{"formula": "brannerite-type ZnV₂O₆", "case": "under uniaxial strain of -3.6% in the [010] direction", "xc": "PET-OMAD-S (machine-learned potential)", "mean atomic volume [Å^3/atom]": 11.4, "experimental value": "unstrained ZnV2O6 (C2): volume 11.07 Å³/atom (diffraction)"}
{"formula": "hexagonal Pd₂CuBi", "sg": "P6̄m2", "xc": "PBEsol", "N(E) within ~0.2 eV of EF [states/eV per atom]": 0.440, "average electron speed at the Fermi level [10⁵ m/s]": 6.555}
{"formula": "tetragonal TaRhRu₂", "sg": "P4/mmm", "xc": "SevenNet-0 (machine-learned potential)", "lowest optical phonon frequency at Γ (imaginary shown as negative) [cm^-1]": 30.33}
{"formula": "cubic YLu₃Ni₄Sb₄", "sg": "P4̄3m", "xc": "MACE-MPA-0 (machine-learned potential)", "mean atomic volume [Å^3/atom]": 20.7}
{"formula": "CdAg", "sg": "Pm-3m", "xc": "r2SCAN", "mean atomic volume [Å^3/atom]": 18.7, "experimental value": "volume 18.46 Å³/atom (diffraction)"}
{"formula": "MnCoCuPb", "sg": "F-43m", "xc": "MACE-MPA-0 (machine-learned potential)", "bulk modulus B0 [GPa]": 122}
{"formula": "rhombohedral Rb₂LiLuCl₆", "sg": "R3̄m", "xc": "HSE06", "theoretical minimum vertical band gap [eV]": 6.650}
{"formula": "In2GaNAs2", "sg": "Imm2", "xc": "SCAN", "N(E) within ~0.2 eV of EF [states/eV per atom]": 0.088}